orthorhombic thulium orthoferrite
functional: PBE+U
static k value: 29

D022 TaPd3 (I4/mmm)
functional: vdW-DF-cx
atomic volume: 15 A^3/atom
expt.: volume 15.01 Å³/atom (diffraction)

K2Au2SnS4 (#2)
functional: r2SCAN+D4
formation enthalpy: -0.8 eV/atom

LaIr3 (#166)
functional: revTPSS
atomic volume: 18 A^3/atom

wolframite-type manganese(II) molybdate
functional: HSE06
calculated electronic band gap: 2.8 eV

zinc-blende AlAs (F-43m)
functional: r2SCAN0
atomic volume: 23 A^3/atom
expt.: volume 22.67 Å³/atom (diffraction)

cubic disodium molybdate
functional: r2SCAN
formation enthalpy: -2.3 eV/atom
expt.: formation enthalpy -1468 kJ/mol (298.15 K, solution calorimetry)

pyrite FeS2 (Pa-3)
functional: r2SCAN+rVV10
formation enthalpy: -0.6 eV/atom
expt.: formation enthalpy -178.5 kJ/mol (298 K)

SrSeO4 (strontium selenate) (#14), with r2SCAN cell and atomic positions
functional: TASK
calculated direct band gap: 5.77 eV

Ta5Ge3 (I4/mcm)
functional: r2SCANh
formation enthalpy: -0.5 eV/atom

tenorite (copper monoxide)
functional: optB88-vdW
net magnetic moment μ: 0.0 μB/atom

9R-barium ruthenium trioxide
functional: RPBE
net magnetic moment μ: 0.0 μB/atom
expt.: BaRuO3 (3C cubic perovskite, Pm-3m): saturation moment per atom 0.16 μB

LaPO4 (lanthanum(III) phosphate) (#14)
functional: PET-MAD (a learned potential that was trained on r2SCAN), at its own relaxed structure and not DFT's
formation enthalpy: -3.3 eV/atom
expt.: formation enthalpy -1994 kJ/mol (powder, 298 K, oxide melt solution calorimetry)

CsNO3 (P31)
functional: r2SCAN+D3
atomic volume: 17 A^3/atom
expt.: volume 17.70 Å³/atom (diffraction)

ferroelectric lithium metaniobate
functional: PBE0
lattice constant a: 5.132 Å
unit-cell edge length c: 13.843 Å
expt.: a = 5.15, c = 13.865 Å (diffraction)

NiO (Fm-3m), on the r2SCAN+U structure
functional: G₀W₀@HSE06 with spin-orbit coupling
calculated electronic band gap: 5.0 eV
expt.: band gap 4.3 eV (rocksalt (cubic))

BaCoF4 (#36)
functional: PBE+U
static k value: 13

Nb4AlC3 (P63/mmc)
functional: RPBE
lattice constant a: 3.161 Å
unit-cell edge length c: 24.435 Å
expt.: a = 3.13, c = 24.12 Å

ferroelectric lithium metatantalate (#161)
functional: rev-vdW-DF2
formation enthalpy: -2.9 eV/atom
expt.: formation enthalpy -1419.2 kJ/mol, or -2.9418 eV/atom (hexagonal, 298 K)

baghdadite (Ca3ZrSi2O9)
functional: r2SCANh
calculated electronic band gap: 6.1 eV

GdRu2 (#194)
functional: HSE06+D3
atomic volume: 17 A^3/atom

AuGa2 (#225)
functional: LDA
shear modulus (isotropic average): 20.1 GPa
Young's modulus of a randomly oriented polycrystal: 56.4 GPa
ν_iso: 0.404
c11: 115 GPa
c12: 88.7 GPa
c13: 88.7 GPa

NaCaB5O6(OH)6·5H2O (#2)
functional: r2SCAN+rVV10
E_coh: 4.78 eV/atom

zinc-blende beryllium telluride
functional: optB86b-vdW
calculated direct band gap: 3.65 eV
expt.: smallest direct gap 4.1 eV (298 K)

zinc-blende InAs (F-43m), on the r2SCAN+rVV10 structure
functional: HISS
calculated electronic band gap: 0.7 eV
expt.: band gap 0.35 eV (cubic, 293 K)

NdFeO3 (neodymium ferrite) (#62)
functional: revTPSS
remark: in its own antiferromagnetic order; 4f moments left out
net magnetic moment μ: 0.0 μB/atom

NaBH4 (sodium tetrahydridoborate) (#137)
functional: LDA
shear modulus (isotropic average): 14.3 GPa
Young's modulus of a randomly oriented polycrystal: 36.4 GPa
ν_iso: 0.276

alpha-niobium(IV) oxide (#88)
functional: r2SCAN0
bulk modulus: 257 GPa
expt.: bulk modulus 234.19 GPa (tetragonal, 296 K, isothermal, Hill average from single-crystal constants, ultrasonic pulse)

LaRu4P12 (#204)
functional: revPBE
atomic volume: 16 A^3/atom

α-potassium acid fluoride (#140)
functional: HSE06
ω_max(Γ) with LO-TO splitting: 1711 cm-1

NiWO4 (P2/c)
functional: PBE0
ω_max(Γ) with LO-TO splitting: 925 cm-1

rutile-type manganous fluoride
functional: PBE+U
calculated electronic band gap: 3.6 eV
expt.: band gap 9.0 eV (rutile)